First-principles data

According to HSE06, Ruddlesden-Popper barium orthostannate (-0.8% biaxial strain in the (001) plane) has a calculated band gap of 4.45 eV.

According to PBEsol, tetragonal Zn2Au4Y3La3 in I4/mmm, #139 has a calculated band gap of 0.00 eV.

Measurements on In0.75Ga0.25As (alloy, F-43m) find a band gap of 0.57 eV (12 K, band-to-band photoluminescence peak). At the HSE06 level, luzonite-type GaIn3As4 in P-43m, #215 shows a calculated band gap of 0.50 eV.

According to LDA, trigonal Cd3MgTe4 in P3m1, #156 has a calculated band gap of 1.05 eV.

According to LC-ωPBE, monoclinic ZnCd3Se3Te in Pm, #6 (-2.4% biaxial strain in the (010) plane) has a calculated band gap of 6.23 eV.

At the RS-DDH level, rhombohedral SnIn2CdO6 in R3, #146 (+3% uniaxial strain along [1-100]) shows a calculated band gap of 2.92 eV.

At the HSE06 level, AlSn2GeC3N in Pm shows a calculated band gap of 2.50 eV.

At the DD-RSH-CAM level, rhombohedral AgKF6 in R-3m, #166 shows a calculated band gap of 6.34 eV.

According to DD-r²SCANH, Zn3BiI3 in Pm has a calculated band gap of 1.52 eV.

At the PBEsol level, PbReF6 in R-3 shows a calculated band gap of 1.40 eV.

According to HSE06, rhombohedral HfSc2N2 in R-3m, #166 has a calculated band gap of 0.00 eV.

According to WC, tetragonal InSc2YN in P4/mmm, #123 has a calculated band gap of 0.00 eV.